DFT results

At the DFT-PBE level, Li2Pb (Cmcm) shows a volume per atom of 20 Å^3/atom.
According to DFT-PBEsol, YPt2In (Fm-3m, No. 225) has a volume per atom of 19 Å^3/atom.
According to DFT-r2SCAN, NbMo (Pm-3m, No. 221) has a volume per atom of 17 Å^3/atom.
According to r2SCAN+U, Ni3MnO6 (R3, No. 146) has a volume per atom of 9 Å^3/atom.
At the r2SCAN+rVV10 level, TlBH4 (F-43m) shows a volume per atom of 13 Å^3/atom.
As measured, ZrGa3 (I4/mmm) has a volume of 17.21 Å³/atom (diffraction). At the DFT-r2SCAN level, ZrGa3 (I4/mmm, No. 139) shows a volume per atom of 17 Å^3/atom.
According to r2SCAN+rVV10, InGaBr4 (Pnna) has a volume per atom of 33 Å^3/atom.
At the DFT-r2SCAN level, Na2CuAuH6 (I4/mmm, No. 139) shows a volume per atom of 10 Å^3/atom.
According to DFT-HSE06, Li4WO5 (I4, No. 79) has a volume per atom of 9 Å^3/atom.
At the HSE06+D3 level, InGeTe3 (R-3, No. 148) shows a volume per atom of 29 Å^3/atom.
At the DFT-r2SCAN level, Li6BeO4 (Pban, No. 50) shows a volume per atom of 8 Å^3/atom.
According to DFT-r2SCAN, CaRhH7 (Imm2) has a volume per atom of 10 Å^3/atom.
According to r2SCAN+rVV10, CsAlP2O7 (P21/c, No. 14) has a volume per atom of 13 Å^3/atom.
At the DFT-r2SCAN level, Tl4SiO4 (P42/n, No. 86) shows a volume per atom of 22 Å^3/atom.
According to r2SCAN+rVV10, MgAl4Sb5 (I-4) has a volume per atom of 30 Å^3/atom.
According to DFT-r2SCAN, Li5Sb (P6/mmm, No. 191) has a volume per atom of 18 Å^3/atom.
According to DFT-r2SCAN, NaTi3N4 (R-3m) has a volume per atom of 10 Å^3/atom.
At the DFT-r2SCAN level, Mg3Ir5B2 (P4/mbm, No. 127) shows a volume per atom of 13 Å^3/atom.
At the r2SCAN+rVV10 level, MgHf2N3 (P-3m1, No. 164) shows a volume per atom of 11 Å^3/atom.
According to DFT-r2SCAN, LiCa2GeN3 (C2/c) has a volume per atom of 13 Å^3/atom.
According to DFT-r2SCAN, Na2PtH2 (Fdd2, No. 43) has a volume per atom of 17 Å^3/atom.
According to r2SCAN+rVV10, NaSn2Bi2 (R-3m, No. 166) has a volume per atom of 32 Å^3/atom.
According to DFT-r2SCAN, V7Pt (Pm-3, No. 200) has a volume per atom of 14 Å^3/atom.
According to r2SCAN+rVV10, Li2SnSiS4 (I-42m, No. 121) has a volume per atom of 20 Å^3/atom.
At the DFT-r2SCAN level, Nb3Ir3As4 (R3m) shows a volume per atom of 19 Å^3/atom.
At the r2SCAN+rVV10 level, Cs2Mo3Te3 (P-6m2) shows a volume per atom of 32 Å^3/atom.
At the DFT-r2SCAN level, Ta3C2 (R-3m, No. 166) shows a volume per atom of 13 Å^3/atom.
In the lab, SbAsO4 (P21/m) shows a volume of 14.65 Å³/atom (diffraction). At the DFT-r2SCAN level, SbAsO4 (Pnma, No. 62) shows a volume per atom of 15 Å^3/atom.
As measured, ErAu (Pm-3m) has a volume of 22.08 Å³/atom (diffraction). According to DFT-r2SCAN, B2 ErAu has a volume per atom of 22 Å^3/atom.
According to DFT-r2SCAN, PbLaGaS4 (P21, No. 4) has a volume per atom of 26 Å^3/atom.
At the DFT-r2SCAN level, ScSn3 (Cmcm) shows a volume per atom of 25 Å^3/atom.
According to r2SCAN+rVV10, Rb2O2H(OH)·H2O (Pm, No. 6) has a volume per atom of 13 Å^3/atom.